First-principles data

Q: What does PBEsol give for Li2ZnGe (space group F-43m) (remark: without LO-TO splitting)?
A: The highest Γ-point phonon frequency is 376 cm^-1.

Q: What does PBEsol give for CuAu-type NaBi (remark: without LO-TO splitting)?
A: The highest Γ-point phonon frequency is 161 cm^-1.

Task: estimate the PET-OMAD-S (machine-learned potential) result for tetragonal NbWSi4 (space group P4/mmm) (remark: without LO-TO splitting).
Answer: highest Γ-point phonon frequency 396 cm^-1

Task: estimate the LDA result for 1T-SnSSe (+2% (0001) biaxial strain) (remark: without LO-TO splitting).
Answer: highest Γ-point phonon frequency 291 cm^-1

Q: What does r2SCAN give for AgIn (space group P-6m2) (remark: without LO-TO splitting)?
A: The highest Γ-point phonon frequency is 151 cm^-1.

Task: estimate the PBEsol result for hcp Zn (space group P6_3/mmc) (remark: without LO-TO splitting).
Answer: highest Γ-point phonon frequency 160 cm^-1
In the lab, it shows a highest zone-centre phonon of 4.57 THz (hcp, 80 K, Γ3+ mode).

Task: estimate the PBEsol result for delafossite CuGaO2 (space group R-3m) (-1% (0001) biaxial strain) (remark: without LO-TO splitting).
Answer: highest Γ-point phonon frequency 710 cm^-1
In the lab, unstrained CuGaO2 (rhombohedral delafossite, R-3m) shows a highest zone-centre phonon of 729 cm⁻¹ (Raman spectroscopy).

Task: estimate the PBE result for Al2AsSb (space group P-4m2) (remark: without LO-TO splitting).
Answer: highest Γ-point phonon frequency 353 cm^-1

Q: What does PBEsol give for B20 OsSi (remark: without LO-TO splitting)?
A: The highest Γ-point phonon frequency is 478 cm^-1.

Q: What does PBEsol give for orthorhombic TiAl2 (space group Cmcm) (remark: without LO-TO splitting)?
A: The highest Γ-point phonon frequency is 346 cm^-1.

Task: estimate the r2SCAN result for tetragonal TiNbCN (space group P4/mmm) (remark: without LO-TO splitting).
Answer: highest Γ-point phonon frequency 597 cm^-1

Q: What does PBE give for alpha-GeTe (remark: without LO-TO splitting)?
A: The highest Γ-point phonon frequency is 135 cm^-1.
In experiments on it, the highest zone-centre phonon is 123 cm⁻¹ (Raman).

Task: estimate the PET-OMAD-S (machine-learned potential) result for tetragonal CuIr (space group P4/mmm) (remark: without LO-TO splitting).
Answer: highest Γ-point phonon frequency 244 cm^-1

Q: What does PET-OMAD-S (machine-learned potential) give for trigonal YAlN2 (space group P3m1) (at a pressure of 3 GPa) (remark: without LO-TO splitting)?
A: The highest Γ-point phonon frequency is 717 cm^-1.

Q: What does PBEsol give for trigonal NiCuAl (space group P3m1) (remark: without LO-TO splitting)?
A: The highest Γ-point phonon frequency is 347 cm^-1.

Task: estimate the PET-OMat-S (machine-learned potential) result for cubic PtCu3 (space group Pm-3m) (remark: without LO-TO splitting).
Answer: highest Γ-point phonon frequency 226 cm^-1

Q: What does EAM (force field) give for cubic CoAuAl2 (space group Fm-3m) (remark: without LO-TO splitting)?
A: The highest Γ-point phonon frequency is 224 cm^-1.

Q: What does PBEsol give for trigonal Hg2SSe (space group P3m1) (remark: without LO-TO splitting)?
A: The highest Γ-point phonon frequency is 243 cm^-1.

Task: estimate the PET-OMAD-S (machine-learned potential) result for hexagonal HfTiN2 (space group P-6m2) (remark: without LO-TO splitting).
Answer: highest Γ-point phonon frequency 680 cm^-1

Task: estimate the PET-OMat-S (machine-learned potential) result for InB3P4 (space group P-4m2) (remark: without LO-TO splitting).
Answer: highest Γ-point phonon frequency 736 cm^-1

Q: What does PBE give for ScGaAl2N4 (space group P-42m) (+3.6% biaxial strain in the (001) plane) (remark: without LO-TO splitting)?
A: The highest Γ-point phonon frequency is 676 cm^-1.

Q: What does PET-OMat-S (machine-learned potential) give for purple plague (AuAl2) (space group Fm-3m) (+0.8% biaxial strain in the (110) plane) (remark: without LO-TO splitting)?
A: The highest Γ-point phonon frequency is 234 cm^-1.

Task: estimate the LDA result for B1 LiH (remark: without LO-TO splitting).
Answer: highest Γ-point phonon frequency 649 cm^-1
Experimentally, it has a highest zone-centre phonon of 590.4 cm⁻¹ (zone-centre TO phonon).

Q: What does r2SCAN give for cubic TaMo3 (space group Pm-3m) (remark: without LO-TO splitting)?
A: The highest Γ-point phonon frequency is 224 cm^-1.